Calculated properties

According to GGA-PBEsol, Ba2CoWO6 [Fm-3m] has a mean atomic volume of 12.9 A^3/atom. Experiment gives Ba2CoWO6 (Fm-3m) a volume of 13.30 Å³/atom (diffraction).
At the HSE level, monoclinic Y4SiPTeSe [P2/m] shows a calculated energy gap of 0.00 eV.